Calculated properties

compound, symmetry, system, method, remark, result, experiment
chalcopyrite cadmium germanium diphosphide, -, "Rh(Cd) defect, sublattice concentration 1/8", DFT-LDA, doubtful: it includes the strain energy of another functional's geometry, energy of substitution 0.07 eV, -
HfSb, "P213, #198", -, r²SCAN, -, lattice constant a 5.611 Å, a = 5.59 Å (FeSi type (B20))
ZrTi3Mn2, "P4/mmm, #123", "Fe(Mn) defect, sublattice concentration 1/8", r2SCAN+rVV10, -, density of states N(E) averaged over approximately E_F ± 0.4 eV 0.972 states/eV per atom, -
FrK2H3, "P-3m1, #164", -, GGA-PBEsol, -, low-frequency dielectric constant 9.7, -
antiperovskite Cr3GaN, -, -, r²SCAN, -, lattice constant a 3.794 Å, a = 3.88 Å (powder)
strontium tellurate(001), "C2/c, #15", d_slab = 8.2 Å, HSE, -, valence band maximum below the vacuum level 6.82 eV, -
tin(IV) oxide, "I41/amd, #141", -, r²SCAN, -, theoretical band-gap energy 2.40 eV, SnO2 (P42/mnm): band gap 3.6 eV (n-type)
Pt2NiCu3, "C2/m, #12", -, HSE, -, density of states N(E) averaged over approximately E_F ± 0.2 eV 0.342 states/eV per atom, -
SrCu2GeS4, P3221, "neutral Sr interstitial, 24-atom cell", DD-RSH-CAM, -, theoretical largest energy gap near the Fermi level 2.327 eV; theoretical highest occupied to lowest unoccupied eigenvalue gap 2.327 eV, undoped SrCu2GeS4 (trigonal): band gap 2.8 eV
K4CdBi2(11-20), "R-3m, #166", d_slab = 9.1 Å, PET-MAD-S 1.6 (machine-learned potential), -, surface energy γ 0.29 J m⁻², -
Hf2Zr5C7, "R-3m, #166", "Vac(C)^{×} defect (site 2 of 4), cell size N_atoms = 42", r2SCAN+SOC, -, density of states N(E) averaged over approximately E_F ± 0.4 eV 0.146 states/eV per atom, -
ZrNbGa, "P4/nmm, #129", -, DFT-LDA, -, density of states N(E) averaged over approximately E_F ± 0.4 eV 0.830 states/eV per atom, -
ScAlGe, "P4/nmm, #129", -, HISS, -, density of states N(E) averaged over approximately E_F ± 0.2 eV 0.404 states/eV per atom, -
Rb2TlBr3, Immm, -, HSE, -, lattice constant a 4.880 Å; lattice parameter b 6.888 Å; unit-cell edge length c 14.63 Å; mass density 4.153 g/cm³; average nearest-neighbor distance ⟨d_NN⟩ 3.425 Å; shortest nearest-neighbor distance 3.405 Å, -
CoRh2Te4, -, "(001) film, about 12 Å thick (on the ordered crystal's own axes)", GGA-PBEsol, -, magnetic moment 0.00 μ_B/atom, -
Y2Co4GaGe3, "P-4m2, #115", -, GAM, -, density of states N(E) averaged over approximately E_F ± 0.4 eV 0.818 states/eV per atom, -
Zn2AlNO2, "Cmc21, #36", "Ga(Al) defect, sublattice concentration 1/6", HSE, doubtful: it includes the strain energy of another functional's geometry, energy of substitution 2.35 eV, -
Hf10VSnSb4, "C2, #5", "P(Sb) defect, sublattice concentration 1/8", GGA-PBEsol, -, density of states N(E) averaged over approximately E_F ± 0.4 eV 0.801 states/eV per atom, -
wurtzite cadmium(II) selenide, -, "Lu(Cd) defect, sublattice concentration 1/18", HLE17, -, theoretical largest energy gap near the Fermi level 1.614 eV; theoretical highest occupied to lowest unoccupied eigenvalue gap 0.000 eV, "undoped CdSe (α, P63mc): band gap 1.74 eV (298 K)"
zirconium monophosphide, "R3m, #160", "Vac(P)^{×} defect (site 1 of 2), in the phosphorus-rich limit, using a cell of 28 atoms", DFT-LDA, doubtful: it includes the strain energy of another functional's geometry, E_form 3.99 eV, -
Fe7CoB4, "Amm2, #38", "Cu(Fe) defect (site 2 of 5), sublattice concentration 1/21", PET-OMat-S (machine-learned potential), -, energy of substitution 1.06 eV, -
RhBi4(110), "P4/nbm, #125", d_slab = 13.3 Å, DFT-LDA, doubtful, density of states N(E) averaged over approximately E_F ± 0.2 eV 0.504 states/eV per atom, -
HfTe, P4/nmm, "sheet, 3 layers", r2SCAN+D3(BJ), -, WF 3.43 eV, -
Rb2AuCl, R-3m, "Se substituting for Cl, 1 in 7", EV93, -, theoretical largest energy gap near the Fermi level 2.485 eV; theoretical highest occupied to lowest unoccupied eigenvalue gap 0.511 eV, -